Calculated properties

Q: What does PBEsol give for B11 TiAg [P4/nmm] (remark: without LO-TO splitting)?
A: The top optical phonon is 304 cm-1.

Task: estimate the PBE result for alpha-Sn (remark: without LO-TO splitting).
Answer: top optical phonon 180 cm-1
In experiments on Sn (alpha (diamond cubic), Fd-3m), the highest zone-centre phonon is 196.7 cm⁻¹ (film, 300 K, Raman mapping).

Q: What does LDA give for rock-salt SrS [#225] (remark: without LO-TO splitting)?
A: The top optical phonon is 194 cm-1.
As measured, it has a zone-centre TO phonon of 194 cm⁻¹ (NaCl type).

Q: What does r2SCAN give for LaSi2Ge2 [P-3m1] (remark: without LO-TO splitting)?
A: The top optical phonon is 323 cm-1.

Q: What does rev-vdW-DF2 give for Pb2SnS2Se [#164] (remark: without LO-TO splitting)?
A: The top optical phonon is 217 cm-1.

Q: What does PET-OMAD-S (machine-learned potential) give for VFe2Al [Fm-3m] (remark: without LO-TO splitting)?
A: The top optical phonon is 386 cm-1.

Task: estimate the r2SCAN result for Ti [#191] (P = 4 GPa) (remark: without LO-TO splitting).
Answer: top optical phonon 243 cm-1

Q: What does PBEsol give for marcasite-type RuAs2 (P = 4 GPa) (remark: without LO-TO splitting)?
A: The top optical phonon is 315 cm-1.

Task: estimate the PET-MAD-S 1.6 (machine-learned potential) result for A15 Ta3Sb (remark: without LO-TO splitting).
Answer: top optical phonon 204 cm-1

Q: What does PBEsol give for delafossite YCuO2 [#166] (remark: without LO-TO splitting)?
A: The top optical phonon is 679 cm-1.

Q: What does PBEsol give for 2H-CuInO2 [P63/mmc] (remark: without LO-TO splitting)?
A: The top optical phonon is 710 cm-1.
Experiment gives CuInO2 (3-layer polytype, R-3m) a highest zone-centre phonon of 678 cm⁻¹ (powder, Raman).

Task: estimate the PBEsol result for D022 NbAl3 (remark: without LO-TO splitting).
Answer: top optical phonon 359 cm-1